CoPtPd2Si4 (Pm), -1% uniaxial strain along [010] by DFT-PBEsol => density of states within about 0.2 eV of the Fermi level 0.276 states/eV per atom, energy relative to the unstrained cell 0.414 meV/atom, uniaxial stress, positive in tension -0.846 GPa
AuCu3-type LaPd$_{3}$ by PBE+SOC => density of states within about 0.2 eV of the Fermi level 0.237 states/eV per atom, mean Fermi velocity 7.520 10⁵ m/s
orthorhombic FeCoMnNi (Pmmm), in the unit cell of FeCoPtNi by DFT-PBEsol (remark: doubtful) => density of states within about 0.2 eV of the Fermi level 1.605 states/eV per atom, spin polarisation near the Fermi level -19.08 %
CuSn3O4 (P4mm) by r2SCAN+rVV10 => density of states within about 0.2 eV of the Fermi level 0.204 states/eV per atom
RuCoAl2 (P4/mmm) by DFT-r2SCAN => density of states within about 0.2 eV of the Fermi level 0.465 states/eV per atom, mean Fermi velocity 4.582 10⁵ m/s
cubic V$_{3}$Al (Pm-3n), in the unit cell of V$_{3}$Ga by DFT-PBE (remark: doubtful: the average over energy may be far from the value at the Fermi level itself, and can even change the other way) => density of states within about 0.2 eV of the Fermi level 1.744 states/eV per atom
orthorhombic Nb$_{3}$Mo$_{3}$PtAl (Pmm2) by DFT (LDA) => density of states within about 0.2 eV of the Fermi level 1.115 states/eV per atom
cubic Sc$_{2}$PtLi (Fm-3m) by DFT (LDA) => density of states within about 0.2 eV of the Fermi level 0.649 states/eV per atom, mean Fermi velocity 2.617 10⁵ m/s
tetragonal LiCu$_{3}$ (I4/mmm), (110)-plane biaxial strain: -0.5% by DFT-PBE => density of states within about 0.2 eV of the Fermi level 0.309 states/eV per atom, mean Fermi velocity 8.882 10⁵ m/s, energy relative to the unstrained cell 0.377 meV/atom, mean in-plane stress, positive in tension -0.882 GPa
rhombohedral Fe$_{3}$Co (R-3m) by DFT-PBE (remark: doubtful) => density of states within about 0.2 eV of the Fermi level 1.537 states/eV per atom, spin polarisation near the Fermi level 13.84 %
Sb2S2Te (I4/mmm), at 1.5 GPa by PBE+D3(BJ) (remark: doubtful) => density of states within about 0.2 eV of the Fermi level 0.119 states/eV per atom
Ni2Cu5 (C2/m), +1.2% biaxial strain in the (001) plane by DFT-PBEsol => density of states within about 0.2 eV of the Fermi level 0.528 states/eV per atom, energy relative to the unstrained cell 2.194 meV/atom, mean in-plane stress, positive in tension 2.567 GPa
orthorhombic AgCuCoSn (Pmm2), under +3% shear between [010] and [100] by DFT-PBEsol => density of states within about 0.2 eV of the Fermi level 0.476 states/eV per atom, energy relative to the unstrained cell 2.586 meV/atom, shear stress 1.822 GPa
cubic NiGe (P2$_{1}$3) by WC => density of states within about 0.2 eV of the Fermi level 0.389 states/eV per atom
LaAg2In (Fm-3m) by LAK => density of states within about 0.2 eV of the Fermi level 0.334 states/eV per atom, mean Fermi velocity 6.793 10⁵ m/s
tetragonal RuCoNiAl$_{3}$ (P4mm), in the unit cell of RuIrNiAl$_{3}$ by DFT-PBEsol => density of states within about 0.2 eV of the Fermi level 0.441 states/eV per atom, largest spin moment on one atom 0.001 μB
hexagonal MoNbS$_{4}$ (P-6m2), in the unit cell of MoReS$_{4}$ by DFT (LDA) => density of states within about 0.2 eV of the Fermi level 0.412 states/eV per atom
hexagonal HfZrWC (P-6m2), in the unit cell of HfTiWC by DFT-PBE => density of states within about 0.2 eV of the Fermi level 0.826 states/eV per atom
orthorhombic ordered Sn$_{0.5}$Ge$_{0.5}$ (Pmma), [100] axis strained uniaxially by +0.8% by DFT-PBE (remark: doubtful) => density of states within about 0.2 eV of the Fermi level 0.092 states/eV per atom
NbTiO4 (Cmmm) by revPBE => density of states within about 0.2 eV of the Fermi level 0.586 states/eV per atom
cubic ordered CdSe$_{0.75}$S$_{0.25}$ (Pm-3m), +2% equibiaxial strain in (001), other strain components zero by DFT-PBEsol (remark: doubtful) => density of states within about 0.2 eV of the Fermi level 0.160 states/eV per atom
rhombohedral V$_{2}$WNb$_{2}$C$_{5}$ (R-3m), (0001)-plane biaxial strain: -1% by DFT-PBE => density of states within about 0.2 eV of the Fermi level 0.499 states/eV per atom
CaIrO3 (Cmcm), at 4 GPa by optB88-vdW (remark: doubtful) => density of states within about 0.2 eV of the Fermi level 0.642 states/eV per atom, largest spin moment on one atom 0.194 μB
RuCoPtNi (P4mm) by WC => density of states within about 0.2 eV of the Fermi level 1.232 states/eV per atom, mean Fermi velocity 2.900 10⁵ m/s, spin polarisation near the Fermi level -26.63 %, largest spin moment on one atom 1.204 μB
tetragonal InLiO (P4/mmm) by DFT-PBE (remark: doubtful) => density of states within about 0.2 eV of the Fermi level 0.164 states/eV per atom
TiSi (Cmmm), at 7.5 GPa by DFT-PBE => density of states within about 0.2 eV of the Fermi level 0.521 states/eV per atom
hexagonal FeSi (P6$_{3}$/mmc), starting from the NiAs-type structure by DFT-PBEsol => density of states within about 0.2 eV of the Fermi level 0.910 states/eV per atom, mean Fermi velocity 3.690 10⁵ m/s, shear modulus (Hill average) 140.2 GPa, Young's modulus (Hill average) 349.4 GPa, energy relative to the P213 structure 182.6 meV/atom [experimental value: FeSi (P213): shear modulus = 116.5 GPa (ultrasonic interferometry with synchrotron X-rays), Young's modulus = 312 GPa (polycrystal, 273 K, flexural resonance)]
PdCuAuIn (F-43m), at 5 GPa by DFT-PBEsol => density of states within about 0.2 eV of the Fermi level 0.313 states/eV per atom, mean Fermi velocity 11.52 10⁵ m/s
orthorhombic FeCoPdCu (Pmmm) by DFT-PBE => density of states within about 0.2 eV of the Fermi level 0.799 states/eV per atom, mean Fermi velocity 2.878 10⁵ m/s, spin polarisation near the Fermi level -60.72 %, largest spin moment on one atom 2.947 μB
orthorhombic WMoPdSi$_{3}$ (Amm2) by TPSS => density of states within about 0.2 eV of the Fermi level 0.740 states/eV per atom
cubic Si$_{7}$C (P-43m), +3% [001] uniaxial strain, lateral dimensions fixed by DFT-PBE => density of states within about 0.2 eV of the Fermi level 0.052 states/eV per atom, energy relative to the unstrained cell 8.450 meV/atom, uniaxial stress, positive in tension 5.188 GPa
orthorhombic K$_{2}$CoTiO$_{4}$ (Pmm2) by DFT-PBEsol (remark: doubtful) => density of states within about 0.2 eV of the Fermi level 0.207 states/eV per atom, spin polarisation near the Fermi level -8.66 %, largest spin moment on one atom 0.276 μB